Cu₁₁Y₆O₂₄ (P-1, #2) was studied in r2SCAN+U (remark: without scattering by spins), where its r2SCAN+U phonon thermal conductivity in the a direction at 300 K from Boltzmann transport theory equals 12.34 W m⁻¹ K⁻¹, its lattice contribution to the thermal conductivity along b at 300 K (Peierls–Boltzmann equation, r2SCAN with a Hubbard U correction) equals 11.03 W m⁻¹ K⁻¹, its r²SCAN+U Boltzmann transport lattice thermal conductivity κ_lat along [001] at 300 K equals 11.62 W m⁻¹ K⁻¹, its largest eigenvalue of κ_lat (r2SCAN+U, phonon BTE, T = 300 K) equals 13.46 W m⁻¹ K⁻¹ and its average lattice thermal conductivity of the isotopically pure crystal at 300 K (BTE, r2SCAN+U) equals 11.71 W m⁻¹ K⁻¹.
Cr₃AlCa₆Si₆O₂₄ (C2/c, #15) was studied in r2SCAN+U (remark: without scattering by spins), where its r2SCAN+U phonon thermal conductivity in the a direction at 300 K from Boltzmann transport theory equals 9.11 W m⁻¹ K⁻¹, its lattice contribution to the thermal conductivity along b at 300 K (Peierls–Boltzmann equation, r2SCAN with a Hubbard U correction) equals 9.33 W m⁻¹ K⁻¹, its r²SCAN+U Boltzmann transport lattice thermal conductivity κ_lat along [001] at 300 K equals 9.28 W m⁻¹ K⁻¹, its largest eigenvalue of κ_lat (r2SCAN+U, phonon BTE, T = 300 K) equals 9.88 W m⁻¹ K⁻¹ and its average lattice thermal conductivity of the isotopically pure crystal at 300 K (BTE, r2SCAN+U) equals 9.48 W m⁻¹ K⁻¹.
wolframite-type iron tungstate was studied in r2SCAN+U (remark: without scattering by spins), where its r2SCAN+U phonon thermal conductivity in the a direction at 300 K from Boltzmann transport theory equals 4.93 W m⁻¹ K⁻¹, its lattice contribution to the thermal conductivity along b at 300 K (Peierls–Boltzmann equation, r2SCAN with a Hubbard U correction) equals 3.55 W m⁻¹ K⁻¹, its r²SCAN+U Boltzmann transport lattice thermal conductivity κ_lat along [001] at 300 K equals 7.23 W m⁻¹ K⁻¹, its largest eigenvalue of κ_lat (r2SCAN+U, phonon BTE, T = 300 K) equals 7.51 W m⁻¹ K⁻¹ and its average lattice thermal conductivity of the isotopically pure crystal at 300 K (BTE, r2SCAN+U) equals 5.25 W m⁻¹ K⁻¹.
Within r2SCAN+U, chromium dioxide (Pnma, #62) (remark: without scattering by electrons or spins) is found to have a r2SCAN+U phonon thermal conductivity in the a direction at 300 K from Boltzmann transport theory of 17.59 W m⁻¹ K⁻¹, a lattice contribution to the thermal conductivity along b at 300 K (Peierls–Boltzmann equation, r2SCAN with a Hubbard U correction) of 40.77 W m⁻¹ K⁻¹, a r²SCAN+U Boltzmann transport lattice thermal conductivity κ_lat along [001] at 300 K of 13.75 W m⁻¹ K⁻¹, a largest eigenvalue of κ_lat (r2SCAN+U, phonon BTE, T = 300 K) of 40.77 W m⁻¹ K⁻¹ and an average lattice thermal conductivity of the isotopically pure crystal at 300 K (BTE, r2SCAN+U) of 24.16 W m⁻¹ K⁻¹.
Within r2SCAN+U, CoTi2O2(PO4)2 (P21/c) (remark: without scattering by spins) is found to have a r2SCAN+U phonon thermal conductivity in the a direction at 300 K from Boltzmann transport theory of 5.14 W m⁻¹ K⁻¹, a lattice contribution to the thermal conductivity along b at 300 K (Peierls–Boltzmann equation, r2SCAN with a Hubbard U correction) of 4.22 W m⁻¹ K⁻¹, a r²SCAN+U Boltzmann transport lattice thermal conductivity κ_lat along [001] at 300 K of 4.57 W m⁻¹ K⁻¹, a largest eigenvalue of κ_lat (r2SCAN+U, phonon BTE, T = 300 K) of 5.55 W m⁻¹ K⁻¹ and an average lattice thermal conductivity of the isotopically pure crystal at 300 K (BTE, r2SCAN+U) of 4.78 W m⁻¹ K⁻¹.
CrAlCa₂O₅ (Ima2, #46) was studied in r2SCAN+U (remark: without scattering by spins), where its r2SCAN+U phonon thermal conductivity in the a direction at 300 K from Boltzmann transport theory equals 4.49 W m⁻¹ K⁻¹, its lattice contribution to the thermal conductivity along b at 300 K (Peierls–Boltzmann equation, r2SCAN with a Hubbard U correction) equals 5.19 W m⁻¹ K⁻¹, its r²SCAN+U Boltzmann transport lattice thermal conductivity κ_lat along [001] at 300 K equals 5.26 W m⁻¹ K⁻¹, its largest eigenvalue of κ_lat (r2SCAN+U, phonon BTE, T = 300 K) equals 5.26 W m⁻¹ K⁻¹ and its average lattice thermal conductivity of the isotopically pure crystal at 300 K (BTE, r2SCAN+U) equals 5.00 W m⁻¹ K⁻¹.
Within r2SCAN+U, nickel tellurite (Pnma, #62) (remark: without scattering by spins) is found to have a r2SCAN+U phonon thermal conductivity in the a direction at 300 K from Boltzmann transport theory of 4.44 W m⁻¹ K⁻¹, a lattice contribution to the thermal conductivity along b at 300 K (Peierls–Boltzmann equation, r2SCAN with a Hubbard U correction) of 4.81 W m⁻¹ K⁻¹, a r²SCAN+U Boltzmann transport lattice thermal conductivity κ_lat along [001] at 300 K of 4.38 W m⁻¹ K⁻¹, a largest eigenvalue of κ_lat (r2SCAN+U, phonon BTE, T = 300 K) of 4.81 W m⁻¹ K⁻¹ and an average lattice thermal conductivity of the isotopically pure crystal at 300 K (BTE, r2SCAN+U) of 4.59 W m⁻¹ K⁻¹.
Sn₂MnZnO₆ (R3, #146) was studied in r2SCAN+U (remark: without scattering by spins), where its r2SCAN+U phonon thermal conductivity in the a direction at 300 K from Boltzmann transport theory equals 6.71 W m⁻¹ K⁻¹, its lattice contribution to the thermal conductivity along b at 300 K (Peierls–Boltzmann equation, r2SCAN with a Hubbard U correction) equals 6.71 W m⁻¹ K⁻¹, its r²SCAN+U Boltzmann transport lattice thermal conductivity κ_lat along [001] at 300 K equals 4.98 W m⁻¹ K⁻¹, its largest eigenvalue of κ_lat (r2SCAN+U, phonon BTE, T = 300 K) equals 6.71 W m⁻¹ K⁻¹ and its average lattice thermal conductivity of the isotopically pure crystal at 300 K (BTE, r2SCAN+U) equals 6.19 W m⁻¹ K⁻¹.
4H-Mn₂SrBaO₆ was studied in r2SCAN+U (remark: without scattering by spins), where its r2SCAN+U phonon thermal conductivity in the a direction at 300 K from Boltzmann transport theory equals 4.64 W m⁻¹ K⁻¹, its lattice contribution to the thermal conductivity along b at 300 K (Peierls–Boltzmann equation, r2SCAN with a Hubbard U correction) equals 4.64 W m⁻¹ K⁻¹, its r²SCAN+U Boltzmann transport lattice thermal conductivity κ_lat along [001] at 300 K equals 4.78 W m⁻¹ K⁻¹, its largest eigenvalue of κ_lat (r2SCAN+U, phonon BTE, T = 300 K) equals 4.78 W m⁻¹ K⁻¹ and its average lattice thermal conductivity of the isotopically pure crystal at 300 K (BTE, r2SCAN+U) equals 4.70 W m⁻¹ K⁻¹.
Cu3O2(BO3) (P21/c) was studied in r2SCAN+U (remark: without scattering by spins), where its r2SCAN+U phonon thermal conductivity in the a direction at 300 K from Boltzmann transport theory equals 4.15 W m⁻¹ K⁻¹, its lattice contribution to the thermal conductivity along b at 300 K (Peierls–Boltzmann equation, r2SCAN with a Hubbard U correction) equals 5.05 W m⁻¹ K⁻¹, its r²SCAN+U Boltzmann transport lattice thermal conductivity κ_lat along [001] at 300 K equals 5.40 W m⁻¹ K⁻¹, its largest eigenvalue of κ_lat (r2SCAN+U, phonon BTE, T = 300 K) equals 5.95 W m⁻¹ K⁻¹ and its average lattice thermal conductivity of the isotopically pure crystal at 300 K (BTE, r2SCAN+U) equals 4.94 W m⁻¹ K⁻¹.
Within r2SCAN+U, Fe₄CoZnO₈ (F-43m, #216) (remark: without scattering by spins) is found to have a r2SCAN+U phonon thermal conductivity in the a direction at 300 K from Boltzmann transport theory of 21.34 W m⁻¹ K⁻¹, a lattice contribution to the thermal conductivity along b at 300 K (Peierls–Boltzmann equation, r2SCAN with a Hubbard U correction) of 21.34 W m⁻¹ K⁻¹, a r²SCAN+U Boltzmann transport lattice thermal conductivity κ_lat along [001] at 300 K of 21.34 W m⁻¹ K⁻¹, a largest eigenvalue of κ_lat (r2SCAN+U, phonon BTE, T = 300 K) of 21.34 W m⁻¹ K⁻¹ and an average lattice thermal conductivity of the isotopically pure crystal at 300 K (BTE, r2SCAN+U) of 21.50 W m⁻¹ K⁻¹.
Within r2SCAN+U, double perovskite MoMnBa₂O₆ (remark: without scattering by spins) is found to have a r2SCAN+U phonon thermal conductivity in the a direction at 300 K from Boltzmann transport theory of 3.64 W m⁻¹ K⁻¹, a lattice contribution to the thermal conductivity along b at 300 K (Peierls–Boltzmann equation, r2SCAN with a Hubbard U correction) of 3.64 W m⁻¹ K⁻¹, a r²SCAN+U Boltzmann transport lattice thermal conductivity κ_lat along [001] at 300 K of 3.64 W m⁻¹ K⁻¹, a largest eigenvalue of κ_lat (r2SCAN+U, phonon BTE, T = 300 K) of 3.64 W m⁻¹ K⁻¹ and an average lattice thermal conductivity of the isotopically pure crystal at 300 K (BTE, r2SCAN+U) of 3.66 W m⁻¹ K⁻¹.
LiNbO3-type FeScO3 (R3c) was studied in r2SCAN+U (remark: without scattering by spins), where its r2SCAN+U phonon thermal conductivity in the a direction at 300 K from Boltzmann transport theory equals 12.26 W m⁻¹ K⁻¹, its lattice contribution to the thermal conductivity along b at 300 K (Peierls–Boltzmann equation, r2SCAN with a Hubbard U correction) equals 12.26 W m⁻¹ K⁻¹, its r²SCAN+U Boltzmann transport lattice thermal conductivity κ_lat along [001] at 300 K equals 12.10 W m⁻¹ K⁻¹, its largest eigenvalue of κ_lat (r2SCAN+U, phonon BTE, T = 300 K) equals 12.26 W m⁻¹ K⁻¹ and its average lattice thermal conductivity of the isotopically pure crystal at 300 K (BTE, r2SCAN+U) equals 12.22 W m⁻¹ K⁻¹.
manganese tellurite (Pnma, #62) was studied in r2SCAN+U (remark: without scattering by spins), where its r2SCAN+U phonon thermal conductivity in the a direction at 300 K from Boltzmann transport theory equals 2.27 W m⁻¹ K⁻¹, its lattice contribution to the thermal conductivity along b at 300 K (Peierls–Boltzmann equation, r2SCAN with a Hubbard U correction) equals 2.78 W m⁻¹ K⁻¹, its r²SCAN+U Boltzmann transport lattice thermal conductivity κ_lat along [001] at 300 K equals 2.06 W m⁻¹ K⁻¹, its largest eigenvalue of κ_lat (r2SCAN+U, phonon BTE, T = 300 K) equals 2.78 W m⁻¹ K⁻¹ and its average lattice thermal conductivity of the isotopically pure crystal at 300 K (BTE, r2SCAN+U) equals 2.39 W m⁻¹ K⁻¹.
Within r2SCAN+U, FeSbO4 (Cmmm) (remark: without scattering by spins) is found to have a r2SCAN+U phonon thermal conductivity in the a direction at 300 K from Boltzmann transport theory of 27.38 W m⁻¹ K⁻¹, a lattice contribution to the thermal conductivity along b at 300 K (Peierls–Boltzmann equation, r2SCAN with a Hubbard U correction) of 18.63 W m⁻¹ K⁻¹, a r²SCAN+U Boltzmann transport lattice thermal conductivity κ_lat along [001] at 300 K of 42.26 W m⁻¹ K⁻¹, a largest eigenvalue of κ_lat (r2SCAN+U, phonon BTE, T = 300 K) of 42.26 W m⁻¹ K⁻¹ and an average lattice thermal conductivity of the isotopically pure crystal at 300 K (BTE, r2SCAN+U) of 29.64 W m⁻¹ K⁻¹.
MoCa₂O₄ (Pbca, #61) was studied in r2SCAN+U (remark: without scattering by spins), where its r2SCAN+U phonon thermal conductivity in the a direction at 300 K from Boltzmann transport theory equals 6.27 W m⁻¹ K⁻¹, its lattice contribution to the thermal conductivity along b at 300 K (Peierls–Boltzmann equation, r2SCAN with a Hubbard U correction) equals 5.76 W m⁻¹ K⁻¹, its r²SCAN+U Boltzmann transport lattice thermal conductivity κ_lat along [001] at 300 K equals 5.11 W m⁻¹ K⁻¹, its largest eigenvalue of κ_lat (r2SCAN+U, phonon BTE, T = 300 K) equals 6.27 W m⁻¹ K⁻¹ and its average lattice thermal conductivity of the isotopically pure crystal at 300 K (BTE, r2SCAN+U) equals 5.79 W m⁻¹ K⁻¹.
Within r2SCAN+U, 3R-copper gallium oxide is found to have a r2SCAN+U phonon thermal conductivity in the a direction at 300 K from Boltzmann transport theory of 23.45 W m⁻¹ K⁻¹, a lattice contribution to the thermal conductivity along b at 300 K (Peierls–Boltzmann equation, r2SCAN with a Hubbard U correction) of 23.45 W m⁻¹ K⁻¹, a r²SCAN+U Boltzmann transport lattice thermal conductivity κ_lat along [001] at 300 K of 39.97 W m⁻¹ K⁻¹, a largest eigenvalue of κ_lat (r2SCAN+U, phonon BTE, T = 300 K) of 39.97 W m⁻¹ K⁻¹, a phonon mean free path at 50% cumulative lattice thermal conductivity at 300 K (BTE, r2SCAN+U) of 117.5 nm and an average lattice thermal conductivity of the isotopically pure crystal at 300 K (BTE, r2SCAN+U) of 29.45 W m⁻¹ K⁻¹.
Within r2SCAN+U, CeNiB₂O₆ (R-3, #148) (remark: without scattering by spins) is found to have a r2SCAN+U phonon thermal conductivity in the a direction at 300 K from Boltzmann transport theory of 5.59 W m⁻¹ K⁻¹, a lattice contribution to the thermal conductivity along b at 300 K (Peierls–Boltzmann equation, r2SCAN with a Hubbard U correction) of 5.59 W m⁻¹ K⁻¹, a r²SCAN+U Boltzmann transport lattice thermal conductivity κ_lat along [001] at 300 K of 5.20 W m⁻¹ K⁻¹, a largest eigenvalue of κ_lat (r2SCAN+U, phonon BTE, T = 300 K) of 5.59 W m⁻¹ K⁻¹ and an average lattice thermal conductivity of the isotopically pure crystal at 300 K (BTE, r2SCAN+U) of 5.52 W m⁻¹ K⁻¹.
Within r2SCAN+U, V₃Ca₂O₈ (C2/m, #12) (remark: without scattering by spins) is found to have a r2SCAN+U phonon thermal conductivity in the a direction at 300 K from Boltzmann transport theory of 5.50 W m⁻¹ K⁻¹, a lattice contribution to the thermal conductivity along b at 300 K (Peierls–Boltzmann equation, r2SCAN with a Hubbard U correction) of 5.54 W m⁻¹ K⁻¹, a r²SCAN+U Boltzmann transport lattice thermal conductivity κ_lat along [001] at 300 K of 6.24 W m⁻¹ K⁻¹, a largest eigenvalue of κ_lat (r2SCAN+U, phonon BTE, T = 300 K) of 6.39 W m⁻¹ K⁻¹ and an average lattice thermal conductivity of the isotopically pure crystal at 300 K (BTE, r2SCAN+U) of 5.82 W m⁻¹ K⁻¹.
Within r2SCAN+U, LiNbO3-type nickel titanate (remark: without scattering by spins) is found to have a r2SCAN+U phonon thermal conductivity in the a direction at 300 K from Boltzmann transport theory of 13.29 W m⁻¹ K⁻¹, a lattice contribution to the thermal conductivity along b at 300 K (Peierls–Boltzmann equation, r2SCAN with a Hubbard U correction) of 13.29 W m⁻¹ K⁻¹, a r²SCAN+U Boltzmann transport lattice thermal conductivity κ_lat along [001] at 300 K of 13.41 W m⁻¹ K⁻¹, a largest eigenvalue of κ_lat (r2SCAN+U, phonon BTE, T = 300 K) of 13.41 W m⁻¹ K⁻¹ and an average lattice thermal conductivity of the isotopically pure crystal at 300 K (BTE, r2SCAN+U) of 13.50 W m⁻¹ K⁻¹.
Within r2SCAN+U, V₂FeAgO₇ (P-1, #2) (remark: without scattering by spins) is found to have a r2SCAN+U phonon thermal conductivity in the a direction at 300 K from Boltzmann transport theory of 1.67 W m⁻¹ K⁻¹, a lattice contribution to the thermal conductivity along b at 300 K (Peierls–Boltzmann equation, r2SCAN with a Hubbard U correction) of 1.70 W m⁻¹ K⁻¹, a r²SCAN+U Boltzmann transport lattice thermal conductivity κ_lat along [001] at 300 K of 1.68 W m⁻¹ K⁻¹, a largest eigenvalue of κ_lat (r2SCAN+U, phonon BTE, T = 300 K) of 1.77 W m⁻¹ K⁻¹ and an average lattice thermal conductivity of the isotopically pure crystal at 300 K (BTE, r2SCAN+U) of 1.70 W m⁻¹ K⁻¹.
Fe₃MnO₅ (Cmcm, #63) was studied in r2SCAN+U (remark: without scattering by spins), where its r2SCAN+U phonon thermal conductivity in the a direction at 300 K from Boltzmann transport theory equals 6.96 W m⁻¹ K⁻¹, its lattice contribution to the thermal conductivity along b at 300 K (Peierls–Boltzmann equation, r2SCAN with a Hubbard U correction) equals 4.74 W m⁻¹ K⁻¹, its r²SCAN+U Boltzmann transport lattice thermal conductivity κ_lat along [001] at 300 K equals 3.74 W m⁻¹ K⁻¹, its largest eigenvalue of κ_lat (r2SCAN+U, phonon BTE, T = 300 K) equals 6.96 W m⁻¹ K⁻¹ and its average lattice thermal conductivity of the isotopically pure crystal at 300 K (BTE, r2SCAN+U) equals 5.15 W m⁻¹ K⁻¹.
Within r2SCAN+U, Mn₃O₂F₄ (P4₂/mnm, #136) (remark: without scattering by spins) is found to have a r2SCAN+U phonon thermal conductivity in the a direction at 300 K from Boltzmann transport theory of 6.55 W m⁻¹ K⁻¹, a lattice contribution to the thermal conductivity along b at 300 K (Peierls–Boltzmann equation, r2SCAN with a Hubbard U correction) of 6.55 W m⁻¹ K⁻¹, a r²SCAN+U Boltzmann transport lattice thermal conductivity κ_lat along [001] at 300 K of 11.34 W m⁻¹ K⁻¹, a largest eigenvalue of κ_lat (r2SCAN+U, phonon BTE, T = 300 K) of 11.34 W m⁻¹ K⁻¹ and an average lattice thermal conductivity of the isotopically pure crystal at 300 K (BTE, r2SCAN+U) of 8.16 W m⁻¹ K⁻¹.
Within r2SCAN+U, CrF3 (R-3c) (remark: without scattering by spins) is found to have a r2SCAN+U phonon thermal conductivity in the a direction at 300 K from Boltzmann transport theory of 15.69 W m⁻¹ K⁻¹, a lattice contribution to the thermal conductivity along b at 300 K (Peierls–Boltzmann equation, r2SCAN with a Hubbard U correction) of 15.69 W m⁻¹ K⁻¹, a r²SCAN+U Boltzmann transport lattice thermal conductivity κ_lat along [001] at 300 K of 26.44 W m⁻¹ K⁻¹, a largest eigenvalue of κ_lat (r2SCAN+U, phonon BTE, T = 300 K) of 26.44 W m⁻¹ K⁻¹ and an average lattice thermal conductivity of the isotopically pure crystal at 300 K (BTE, r2SCAN+U) of 19.31 W m⁻¹ K⁻¹.
Sr₆YMnB₆O₁₈ (P-1, #2) was studied in r2SCAN+U (remark: without scattering by spins), where its r2SCAN+U phonon thermal conductivity in the a direction at 300 K from Boltzmann transport theory equals 1.95 W m⁻¹ K⁻¹, its lattice contribution to the thermal conductivity along b at 300 K (Peierls–Boltzmann equation, r2SCAN with a Hubbard U correction) equals 1.91 W m⁻¹ K⁻¹, its r²SCAN+U Boltzmann transport lattice thermal conductivity κ_lat along [001] at 300 K equals 1.84 W m⁻¹ K⁻¹, its largest eigenvalue of κ_lat (r2SCAN+U, phonon BTE, T = 300 K) equals 2.06 W m⁻¹ K⁻¹ and its average lattice thermal conductivity of the isotopically pure crystal at 300 K (BTE, r2SCAN+U) equals 1.94 W m⁻¹ K⁻¹.
Within r2SCAN+U, CuTi2O2(PO4)2 (P21/c) (remark: without scattering by spins) is found to have a r2SCAN+U phonon thermal conductivity in the a direction at 300 K from Boltzmann transport theory of 3.44 W m⁻¹ K⁻¹, a lattice contribution to the thermal conductivity along b at 300 K (Peierls–Boltzmann equation, r2SCAN with a Hubbard U correction) of 3.75 W m⁻¹ K⁻¹, a r²SCAN+U Boltzmann transport lattice thermal conductivity κ_lat along [001] at 300 K of 2.94 W m⁻¹ K⁻¹, a largest eigenvalue of κ_lat (r2SCAN+U, phonon BTE, T = 300 K) of 3.75 W m⁻¹ K⁻¹ and an average lattice thermal conductivity of the isotopically pure crystal at 300 K (BTE, r2SCAN+U) of 3.46 W m⁻¹ K⁻¹.
Within r2SCAN+U, double perovskite MnNiDy₂O₆ (remark: without scattering by spins) is found to have a r2SCAN+U phonon thermal conductivity in the a direction at 300 K from Boltzmann transport theory of 7.05 W m⁻¹ K⁻¹, a lattice contribution to the thermal conductivity along b at 300 K (Peierls–Boltzmann equation, r2SCAN with a Hubbard U correction) of 7.14 W m⁻¹ K⁻¹, a r²SCAN+U Boltzmann transport lattice thermal conductivity κ_lat along [001] at 300 K of 7.29 W m⁻¹ K⁻¹, a largest eigenvalue of κ_lat (r2SCAN+U, phonon BTE, T = 300 K) of 7.86 W m⁻¹ K⁻¹ and an average lattice thermal conductivity of the isotopically pure crystal at 300 K (BTE, r2SCAN+U) of 7.36 W m⁻¹ K⁻¹.
Lu2Mn2O7 (Fd-3m) was studied in r2SCAN+U (remark: without scattering by spins), where its r2SCAN+U phonon thermal conductivity in the a direction at 300 K from Boltzmann transport theory equals 4.39 W m⁻¹ K⁻¹, its lattice contribution to the thermal conductivity along b at 300 K (Peierls–Boltzmann equation, r2SCAN with a Hubbard U correction) equals 4.39 W m⁻¹ K⁻¹, its r²SCAN+U Boltzmann transport lattice thermal conductivity κ_lat along [001] at 300 K equals 4.39 W m⁻¹ K⁻¹, its largest eigenvalue of κ_lat (r2SCAN+U, phonon BTE, T = 300 K) equals 4.39 W m⁻¹ K⁻¹ and its average lattice thermal conductivity of the isotopically pure crystal at 300 K (BTE, r2SCAN+U) equals 4.40 W m⁻¹ K⁻¹.
Within r2SCAN+U, Mo₂CaO₄ (Fd-3m, #227) (remark: without scattering by spins) is found to have a r2SCAN+U phonon thermal conductivity in the a direction at 300 K from Boltzmann transport theory of 13.79 W m⁻¹ K⁻¹, a lattice contribution to the thermal conductivity along b at 300 K (Peierls–Boltzmann equation, r2SCAN with a Hubbard U correction) of 13.79 W m⁻¹ K⁻¹, a r²SCAN+U Boltzmann transport lattice thermal conductivity κ_lat along [001] at 300 K of 13.79 W m⁻¹ K⁻¹, a largest eigenvalue of κ_lat (r2SCAN+U, phonon BTE, T = 300 K) of 13.79 W m⁻¹ K⁻¹ and an average lattice thermal conductivity of the isotopically pure crystal at 300 K (BTE, r2SCAN+U) of 14.24 W m⁻¹ K⁻¹.
Within r2SCAN+U, AlFeO₃ (R-3, #148) (remark: without scattering by spins) is found to have a r2SCAN+U phonon thermal conductivity in the a direction at 300 K from Boltzmann transport theory of 16.46 W m⁻¹ K⁻¹, a lattice contribution to the thermal conductivity along b at 300 K (Peierls–Boltzmann equation, r2SCAN with a Hubbard U correction) of 16.46 W m⁻¹ K⁻¹, a r²SCAN+U Boltzmann transport lattice thermal conductivity κ_lat along [001] at 300 K of 16.98 W m⁻¹ K⁻¹, a largest eigenvalue of κ_lat (r2SCAN+U, phonon BTE, T = 300 K) of 16.98 W m⁻¹ K⁻¹ and an average lattice thermal conductivity of the isotopically pure crystal at 300 K (BTE, r2SCAN+U) of 16.68 W m⁻¹ K⁻¹.
copper(II) iodate (P2₁, #4) was studied in r2SCAN+U+rVV10 (remark: without scattering by spins), where its r2SCAN+U phonon thermal conductivity in the a direction at 300 K from Boltzmann transport theory equals 2.27 W m⁻¹ K⁻¹, its lattice contribution to the thermal conductivity along b at 300 K (Peierls–Boltzmann equation, r2SCAN with a Hubbard U correction) equals 1.56 W m⁻¹ K⁻¹, its r²SCAN+U Boltzmann transport lattice thermal conductivity κ_lat along [001] at 300 K equals 2.26 W m⁻¹ K⁻¹, its average lattice thermal conductivity of the isotopically pure crystal at 300 K (BTE, r2SCAN+U) equals 2.06 W m⁻¹ K⁻¹ and its lattice thermal conductivity along the most conductive direction at 300 K (dispersion-corrected r2SCAN+U) equals 2.74 W m⁻¹ K⁻¹.
B1 calcium oxide was studied in r2SCAN+U+rVV10, where its r2SCAN+U phonon thermal conductivity in the a direction at 300 K from Boltzmann transport theory equals 31.83 W m⁻¹ K⁻¹, its lattice contribution to the thermal conductivity along b at 300 K (Peierls–Boltzmann equation, r2SCAN with a Hubbard U correction) equals 31.83 W m⁻¹ K⁻¹, its r²SCAN+U Boltzmann transport lattice thermal conductivity κ_lat along [001] at 300 K equals 31.83 W m⁻¹ K⁻¹, its four-phonon scattering fraction for heat-carrying modes at 300 K from the Boltzmann transport equation with r2SCAN+U equals 9.7 %, its phonon mean free path at 50% cumulative lattice thermal conductivity at 300 K (BTE, r2SCAN+U) equals 34.7 nm and its average lattice thermal conductivity of the isotopically pure crystal at 300 K (BTE, r2SCAN+U) equals 33.38 W m⁻¹ K⁻¹. Measurements on it find a thermal conductivity of 13.9 W/(m K) (ceramic, pore-free) and a thermal conductivity of 30 W/(m K) (300 K).